First-principles data

We ran HSE06 hybrid DFT on a neutral Rb vacancy (site 2 of 2) in Rb2LaBiSe4 (space group P2/m) (32-atom cell) and found that its computed widest band gap in the vicinity of the Fermi level is 2.212 eV and its computed HOMO-LUMO gap is 0.000 eV.
We ran DFT-LDA on the (110) surface of ZrAg5 (space group P4/mmm) (8.3 Å film) and found that its density of states N(E) averaged over approximately EF ± 0.2 eV is 0.618 states/eV per atom.
When a neutral vacant Ga site in SrGaSi (space group No. 109) (30-atom supercell, referenced to the pure elements) is calculated with PET-OMat-S (machine-learned potential), the formation energy E_f is 0.88 eV.
We ran DFT-LDA on the (100) surface of LiMgBN2 (space group I-4m2) (11.3 Å film) (remark: doubtful: it includes the strain energy of another functional's geometry) and found that its surface formation energy is 0.82 J/m^2.
When the Ba8Ca(100) surface (space group No. 139) (19.1 Å thick) is calculated with HSE06 hybrid DFT (remark: doubtful: it includes the strain energy of another functional's geometry), the surface formation energy is 0.38 J/m^2.
We ran r2SCAN meta-GGA on Ga4AlIn3As6Sb2 (space group No. 8) and found that its mixing energy relative to Ga2Al2As3Sb and Ga2In2As3Sb in the Cmm2 structure is 6.255 meV/atom.
We ran r2SCAN meta-GGA on Ti on the Sc site in a sheet of ScOBr (scandium oxybromide) (1/8 substitution) and found that its ionization potential is 5.29 eV.
When neutral antisite Zn on the Ge sublattice (site 1 of 3) in Sr2Zn3SnGe4 (space group No. 115) (30-atom supercell, referenced to the pure elements) is calculated with DFT (PBEsol) (remark: doubtful), the formation energy E_f is 0.38 eV.
We ran r²SCAN+rVV10 on CoPtSe4 (space group No. 12) and found that its average spacing between adjacent layers is 5.029 Å.
We ran PBEsol+DMFT on TiPtNiZn (space group No. 119) and found that its largest lasting magnetic moment of any d shell in the paramagnetic regime is 0.121 Bohr magnetons, its maximum instantaneous local moment of a d shell is 1.622 Bohr magnetons and its quasiparticle mass renormalization is 1.266.
When a neutral C interstitial in ordered HfAs0.5P0.5 (space group No. 160) (52-atom supercell, referenced to the pure elements) is calculated with DFT (PBEsol), the formation energy E_f is 2.93 eV.
We ran r²SCAN+D3(BJ) on a neutral Te vacancy in a sheet of GeTiTe3 (30-atom cell) and found that its density of states N(E) averaged over approximately EF ± 0.4 eV is 0.278 states/eV per atom, its electron spin polarization in an energy window around EF is 74.36 %, its total spin magnetic moment of the cell is 5.995 Bohr magnetons and its maximum local spin moment is 1.042 Bohr magnetons.
When the (100) surface of GeSiC2 (space group Ama2) (5.3 Å film) is calculated with DFT (PBEsol), the surface formation energy is 0.65 J/m^2.
When a neutral vacant La site (site 3 of 3) in SrLa3Au4 (space group No. 123) (32-atom supercell, referenced to the pure elements) is calculated with r2SCAN meta-GGA, the formation energy E_f is 1.77 eV.
When cubic CaZrF6 (space group Fm-3m) is calculated with DFT (PBEsol), the computed band gap is 7.01 eV.
We ran r2SCAN meta-GGA on a neutral Mg self-interstitial in Mg2Ag5Cu (space group No. 55) (32-atom supercell, referenced to the pure elements) (remark: doubtful: a label or description may not fit the structure that was computed) and found that its formation energy E_f is 1.66 eV.
When neutral antisite Si on the Sn sublattice (next to 1 Ge, 2 Si and 1 Sn) in ordered Si0.5Ge0.125Sn0.375 (space group No. 25) (supercell size: 32 atoms) is calculated with HSE06 hybrid DFT, the density of states N(E) averaged over approximately EF ± 0.4 eV is 0.017 states/eV per atom.
When a slab cut parallel to the (110) plane of MgInSnBi (approximately 7 Å thick, indexed in the ordered unit cell, with Cd on the outermost In sites) is calculated with vdW-DF3-opt1, the density of states N(E) averaged over approximately EF ± 0.2 eV is 0.600 states/eV per atom.
We ran r2SCAN meta-GGA on the HgZn2Se3(010) surface (space group No. 9) (12.3 Å thick) and found that its electron affinity is 4.36 eV.
When a slab cut parallel to the (010) plane of ScTiGe4 (approximately 9 Å thick, indexed in the ordered unit cell, with La on the outermost Sc sites) is calculated with r2SCAN meta-GGA (remark: doubtful), the work function φ is 3.75 eV.
When Br on the N site (site 2 of 2) in anti-bixbyite magnesium nitride (1/16 substitution) is calculated with DFT-LDA (remark: doubtful), the total spin magnetic moment of the cell is 0.442 Bohr magnetons and the maximum local spin moment is 0.043 Bohr magnetons.
We ran optB88-vdW on the (110) surface of Au4Ag3Al (space group P4/mmm) (10.5 Å film) and found that its work function φ is 4.88 eV.
We ran HSE06 hybrid DFT on the (11-20) surface of BaPdP (space group P63/mmc) (4.2 Å film) (remark: doubtful: it includes the strain energy of another functional's geometry) and found that its surface formation energy is 0.77 J/m^2.
We ran r2SCAN meta-GGA on the ordered SrSe0.8Te0.2(001) surface (space group No. 87) (12.6 Å thick) and found that its computed band gap is 2.61 eV.
We ran r2SCAN meta-GGA on neutral antisite Sn on the Ag sublattice (12-fold site) in Ag5InSn (space group No. 123) (supercell size: 28 atoms) and found that its average outward relaxation of the first-neighbor shell around the defect is 0.047 Å and its maximum host-atom displacement is 0.061 Å.
When Hf on the Ta site (site 1 of 2) in TiTaC (space group No. 160) (1/8 substitution) is calculated with r²SCAN-L, the density of states N(E) averaged over approximately EF ± 0.4 eV is 0.639 states/eV per atom.
When a neutral Ga vacancy (site 6 of 6) in Ga6AlPAs6 (space group R3m) (42-atom cell) is calculated with HSE06 hybrid DFT, the computed widest band gap in the vicinity of the Fermi level is 0.707 eV and the computed HOMO-LUMO gap is 0.000 eV.
We ran DFT (PBEsol) on Mn on the Mo site in ordered V3W0.5Mo0.5 (space group No. 38) (1/4 substitution) and found that its energy of substitution is -0.22 eV.
We ran r²SCAN+D3(BJ) on C on the S site in GaS (gallium(II) sulfide) (space group No. 166) (1/14 substitution) and found that its computed widest band gap in the vicinity of the Fermi level is 1.436 eV and its computed HOMO-LUMO gap is 0.430 eV. In experiments on GaS (3-layer polytype, R-3m), the band gap is 2.55 eV (film, room-temperature photoluminescence).
We ran DFT-LDA on the Ca5Ag(110) surface (space group No. 123) (5.3 Å thick) and found that its work function φ is 1.89 eV.
We ran DFT (PBEsol) on a neutral C vacancy in LaV2Si2C (space group P4/mmm) (24-atom cell) and found that its density of states N(E) averaged over approximately EF ± 0.4 eV is 0.745 states/eV per atom.
We ran HSE06 hybrid DFT on the CuZn3Ga(100) surface (space group No. 63) (4.3 Å thick) (remark: doubtful: it includes the strain energy of another functional's geometry) and found that its surface formation energy is 0.77 J/m^2.